Computed values

Q: What does r2SCAN+SOC give for a Ge substitutional on Sn in hexagonal Sc-Sn compound Sc5Sn3 (No. 193) (substituted fraction x = 1/12) (remark: doubtful: it includes the strain energy of another functional's geometry)?
A: The substitutional energy is -0.27 eV.

Task: estimate the HLE17 result for tetragonal Mg-Ag-Bi compound Mg4Ag5Bi(110) surface (No. 123) (4.8-Å-thick slab).
Answer: WF 4.27 eV

Task: estimate the LDA result for orthorhombic Hf-Pd-Au compound HfPdAu2 (No. 59).
Answer: DOS near E_F (about ±0.2 eV) 0.401 states/eV per atom

Q: What does r2SCAN give for orthorhombic magnesium cadmium oxide MgCdO2(010) surface (No. 59) (6.7-Å-thick slab)?
A: The calculated bandgap is 1.88 eV.

Task: estimate the GLLB-SC result for cubic lead chloride PbCl3 (No. 225).
Answer: CBM effective mass 0.27 m_e

Task: estimate the MS2 result for a Ge substitutional on Ga (site 1 of 2) in trigonal Al4As3Ga2P3 (No. 156) (substituted fraction x = 1/8) (remark: doubtful: the moment doesn't fit the electron count, so bands are partly filled on this k-mesh).
Answer: total magnetization of the cell 0.569 μB and maximum local spin moment 0.061 μB

Q: What does mBEEF give for a neutral native Ca interstitial in tetragonal Ca-Sc-In compound CaScIn6 (No. 123) (supercell size: 32 atoms)?
A: The DOS near E_F (about ±0.4 eV) is 0.467 states/eV per atom.

Q: What does OFR2 give for the (110) surface of TiIr8 (I4/mmm) (23.0 Å film)?
A: The DOS near E_F (about ±0.2 eV) is 1.133 states/eV per atom.

Q: What does r2SCAN give for trigonal Sr-Mg-Ni-In compound Sr2MgNiIn6(10-10) surface (No. 164) (6.0-Å-thick slab)?
A: The WF is 3.45 eV.

Task: estimate the HSE06 result for a neutral vacancy on the W sublattice in tetragonal Ta-W-Ru compound Ta2W2Ru (No. 139) (25-atom supercell, elemental reference states) (remark: doubtful: it includes the strain energy of another functional's geometry).
Answer: ΔE_f 3.65 eV

Q: What does r2SCAN+SOC give for Ce substituting for Mo (site 1 of 2) in MoN (P63/mmc) (1 in 16)?
A: The DOS near E_F (about ±0.4 eV) is 0.388 states/eV per atom.

Task: estimate the r2SCAN+D3(BJ)-ATM result for a neutral F interstitial in monoclinic AlAsGa3N3 (No. 8) (32-atom supercell, elemental reference states).
Answer: ΔE_f -2.40 eV

Task: estimate the HSE06+D3 result for a free-standing 2D crystal of monoclinic hafnium zirconium titanium selenide Hf2ZrTiSe8 (No. 10) (1 layer thick).
Answer: valence band maximum below the vacuum level 5.93 eV

Task: estimate the HSE06+D3(BJ) result for a free-standing 2D crystal of triclinic barium rhodium fluoride BaRh2F12 (No. 2) (layer count 2).
Answer: electron affinity χ 8.36 eV

Q: What does PBEsol give for a Cd substitutional on Bi (site 1 of 3) in pavonite (AgBi3S5) (substituted fraction x = 1/18)?
A: The calculated widest band gap in the vicinity of the Fermi level is 0.462 eV and the calculated HOMO-LUMO gap is 0.000 eV.
When undoped AgBi3S5 (C2/m) is measured, the band gap is 0.6 eV (polycrystal, 295 K, diffuse reflectance absorption edge).

Task: estimate the r2SCAN result for an In substitutional on Ga in monoclinic gallium aluminum nitride GaAl3N4 (No. 4) (substituted fraction x = 1/4).
Answer: substitutional energy 1.54 eV